HSE06 run on orthorhombic gadolinium terbium silver sulfide (GdTbAg2S4) [No. 35] (remark: 4f levels left out) finished: calculated VBM–CBM gap = 2.23 eV
GW (G₀W₀@r2SCAN) run on orthorhombic strontium titanium oxide (SrTiO3) [No. 74] finished: calculated VBM–CBM gap = 3.66 eV; vs expt.: SrTiO3 (Pm-3m): band gap = 3.2 eV (powder, photoelectrochemical photocurrent spectrum)
HSE06 run on monoclinic UTl2I4Br2 [No. 12] finished: calculated VBM–CBM gap = 2.52 eV
r²SCAN run on LaMg8Cu4 [I4/mmm] finished: calculated VBM–CBM gap = 0.00 eV
r²SCAN run on orthorhombic La2CuAu intermetallic [No. 38] finished: calculated VBM–CBM gap = 0.00 eV
r2SCAN+rVV10 run on orthorhombic Cs2NaScBi2 intermetallic [No. 72] finished: calculated VBM–CBM gap = 1.23 eV
HSE06 run on monoclinic calcium nickel antimonide (CaNi2Sb2) [No. 12] finished: calculated VBM–CBM gap = 0.00 eV
HSE06 run on beta-LiVO5As finished: calculated VBM–CBM gap = 3.47 eV
HSE06 run on orthorhombic Rb2GeP2 [No. 72] finished: calculated VBM–CBM gap = 1.92 eV
HSE06 run on KZn4As2P [P4/mmm] finished: calculated VBM–CBM gap = 0.67 eV
HSE06 run on rhombohedral scandium americium oxide (ScAm3O6) [No. 148] finished: calculated VBM–CBM gap = 2.60 eV
r²SCAN run on rhombohedral thallium platinum uranium oxide (Tl2PtU3O12) [No. 166] finished: calculated VBM–CBM gap = 1.44 eV
HSE06 run on triclinic C13H12HgN8 [No. 2] finished: calculated VBM–CBM gap = 2.79 eV
r²SCAN run on Cu2MnAlSe4 [I-42m] finished: calculated VBM–CBM gap = 0.00 eV
HSE06 run on TlBiF4 [P21/m] finished: calculated VBM–CBM gap = 4.75 eV
r2SCAN+rVV10 run on monoclinic silver palladium telluride (Ag2Pd3Te8) [No. 12] finished: calculated VBM–CBM gap = 0.00 eV
HSE06 run on monoclinic rubidium thallium neptunium selenide (RbTlNpSe3) [No. 11] finished: calculated VBM–CBM gap = 1.69 eV
HSE06 run on monoclinic sodium copper magnesium sulfide (NaCuMgS2) [No. 13] finished: calculated VBM–CBM gap = 3.58 eV
HSE06 run on rhombohedral zinc iron aluminum oxide (Zn2FeAl3O8) [No. 166] finished: calculated VBM–CBM gap = 3.73 eV
GW (G₀W₀@r2SCAN) run on tetragonal barium holmium palladium oxide (BaHo2PdO5) [No. 127] (remark: 4f levels left out) finished: calculated VBM–CBM gap = 4.07 eV
HSE06 run on K2TiSb2S6 [C2/m] finished: calculated VBM–CBM gap = 1.14 eV
HSE06 run on Li2CeUS4 [P2/m] finished: calculated VBM–CBM gap = 0.32 eV
HSE06 run on monoclinic thallium terbium erbium selenide (Tl2TbErSe4) [No. 10] (remark: 4f levels left out) finished: calculated VBM–CBM gap = 1.66 eV
HSE06 run on trigonal palladium indium iridium oxide (PdInIrO6) [No. 163] finished: calculated VBM–CBM gap = 0.92 eV
HSE06 run on HgPaF6 [Fm-3m] finished: calculated VBM–CBM gap = 1.61 eV
HSE06 run on hexagonal ordered Hf0.5Ti0.5N [No. 194] finished: calculated VBM–CBM gap = 0.00 eV
HSE06 run on monoclinic LiNaP2O6 [No. 15] finished: calculated VBM–CBM gap = 7.66 eV
HSE06 run on trigonal CaSnO2H2Br2 [No. 156] finished: calculated VBM–CBM gap = 3.22 eV
HSE06 run on SrCaPb2Br8 [P2/m] finished: calculated VBM–CBM gap = 3.98 eV
r²SCAN run on rhombohedral ZrNb3Fe8 intermetallic [No. 160] finished: calculated VBM–CBM gap = 0.00 eV
HSE06 run on rhombohedral lanthanum copper bromide (La7CuBr12) [No. 148] finished: calculated VBM–CBM gap = 0.00 eV
r2SCAN+rVV10 run on triclinic C30H40S2 [No. 2] finished: calculated VBM–CBM gap = 2.88 eV